Hf2Mn3Ir (R-3m), -1% biaxial strain in the (11-20) plane by hybrid DFT (HSE06) (remark: not the ground state) -> theoretical bandgap energy 0.0 eV
Pt5Rh (#189) by PET-OMat-S (machine-learned potential) (remark: without LO-TO splitting) -> highest phonon wavenumber at q = 0 (without LO–TO splitting) 179 cm⁻¹
YCo3B2 (#191), at a pressure of 20 GPa by HSEsol -> theoretical bandgap energy 0.0 eV [measured: YCo3B2 (P6/mmm) at ambient pressure: band gap 0 eV (a metal, no gap)]
Tl2VF6 (#225) by DFT (r2SCAN) (remark: doubtful: the cells may be in different spin or electronic states, so their differences needn't come from the stated change) -> wavenumber of the lowest-lying optical phonon at the Brillouin zone centre (negative if imaginary) -793.3 cm⁻¹
HgZnS2 (#156) by Stillinger-Weber (force field) (remark: without LO-TO splitting) -> highest phonon wavenumber at q = 0 (without LO–TO splitting) 450 cm⁻¹
MgC2 (P42/mnm) by DFT (r2SCAN) -> theoretical bandgap energy 2.9 eV
BaAgGe3 (#107) by DFT-PBEsol -> volume per atom 22 Å3/atom
ZnHgTi2O6 (#146), +2.4% strain applied along the [0001] axis by DFT-PBEsol -> volume per atom 11 Å3/atom
Sr3Ti2PbO9 (#164) by DFT (r2SCAN) -> wavenumber of the lowest-lying optical phonon at the Brillouin zone centre (negative if imaginary) -87.43 cm⁻¹, average ε_∞ 5.158, n_∞ (orientational average) 2.271, optical birefringence (extraordinary minus ordinary) -0.008
HPbSeCl (#12) by DFT (LDA) (remark: without LO-TO splitting) -> highest phonon wavenumber at q = 0 (without LO–TO splitting) 2216 cm⁻¹
Rb3LiI8 (#8) by PET-OMAD-S (machine-learned potential) (remark: without LO-TO splitting) -> highest phonon wavenumber at q = 0 (without LO–TO splitting) 255 cm⁻¹
Rb2HfBr4I2 (C2/m), -1.2% uniaxial strain along [010] by DFT-PBEsol -> E_strained − E_unstrained 0.277 meV per atom, uniaxial stress (tension positive) -0.207 GPa
β-Sn, -3.6% strain applied along the [100] axis by HSE12s (remark: without LO-TO splitting) -> highest phonon wavenumber at q = 0 (without LO–TO splitting) 132 cm⁻¹ [measured: Sn (β-Sn, I41/amd): highest zone-centre phonon 126.6 cm⁻¹ (Γ5 mode, zero-pressure value of fit to pressure data, Raman spectroscopy)]
Ru3ZnSi2 (#123) by DFT (r2SCAN) -> unit-cell parameter a 2.916 Å, c lattice constant 8.958 Å, crystallographic density D_x 9.263 g/cm³, average nearest-neighbor distance ⟨d_NN⟩ 2.494 Å, average bond length from Si to its 8 closest atoms 2.499 Å
BeZn3S4 (#160) by PET-OMat-S (machine-learned potential) -> volume per atom 19 Å3/atom
Cs2AgBiBr6 (#225), at a pressure of 4 GPa by DFT-PBEsol (remark: without LO-TO splitting) -> highest phonon wavenumber at q = 0 (without LO–TO splitting) 214 cm⁻¹ [measured: Cs2AgBiBr6 (Fm-3m) at ambient pressure: highest zone-centre phonon 175 cm⁻¹ (single crystal, Raman spectroscopy at 532 nm)]